First-principles data

## calcium metaborate in Cccm
DFT (r2SCAN) results
volume: 9.6 Å^3/atom
lab value: CaB2O4 (Pccn): volume = 10.35 Å³/atom (diffraction)

## zinc-blende aluminum monophosphide in F-43m, +1.5% shear strain between [110] and [001]
hybrid DFT (HSE06) results
computed Eg^dir: 4.082 eV
lab value: unstrained AlP (zincblende, F-43m): smallest direct gap = 3.58 eV (300 K)

## hafnium lead carbide MAX phase, +1.5% biaxial strain in the (0001) plane
DFT (r2SCAN) results
a: 3.421 Å
unit-cell parameter c: 14.47 Å
mass per unit volume: 13.05 g/cm3
mean distance to the closest neighbouring atom: 2.510 Å
shortest C nearest-neighbour distance: 2.300 Å
first-shell C bond distance (max.): 2.300 Å
lab value: unstrained Hf2PbC (P63/mmc): a = 3.358 Å (powder)

## Be2ScWS3O3 in P1
DFT (PBEsol) results
incompressibility: 108 GPa

## ordered In0.5Ga0.5S0.5Se0.5 in Cm, -0.75% biaxial strain in the (001) plane
HSE06+D3(BJ) results
computed E_gap: 2.08 eV

## H6O2ICl in R3m, -2% biaxial strain in the (0001) plane
PET-MAD-S 1.6+D3(BJ) (machine-learned potential) results
remark: without LO-TO splitting
highest phonon wavenumber at q = 0 (without LO–TO splitting): 3011 1/cm

## CuCd2AlS4 in I-4
DFT (PBEsol) results
elastic stiffness coefficient c13: 63.89 GPa
elastic stiffness coefficient c33: 89.94 GPa
elastic stiffness coefficient c44: 35.27 GPa
Hill-averaged Poisson ratio: 0.349
polycrystalline longitudinal sound velocity: 4.955 km/s
vt (polycrystal): 2.384 km/s

## orthorhombic chromium monoboride
PET-OMAD-S (machine-learned potential) results
G_Hill: 200.2 GPa
VRH Young's modulus: 483.8 GPa
Hill-averaged Poisson ratio: 0.208
polycrystalline longitudinal sound velocity: 9.203 km/s
vt (polycrystal): 5.588 km/s
θD from elastic constants: 914.2 K

## MgTlO6I in P312, at 4 GPa
M08-SO results
computed Eg^dir: 5.649 eV

## BaLaTi2O5 in P4/mmm
MACE-MPA-0 (machine-learned potential) results
elastic stiffness coefficient c44: 63.55 GPa
Hill-averaged Poisson ratio: 0.289
polycrystalline longitudinal sound velocity: 6.450 km/s
vt (polycrystal): 3.513 km/s
θD from elastic constants: 486.8 K

## CuGaSiSe4 in I-4
OFR2 results
formation enthalpy: -0.48 eV/atom

## Sr2LuSbO6 in C2/m, on the lattice of Sr2LuBiO6
HSE06+BSE results
remark: doubtful
Eb (lowest direct exciton): 0.637 eV
refractive index n at 589 nm with electron-hole interaction: 2.002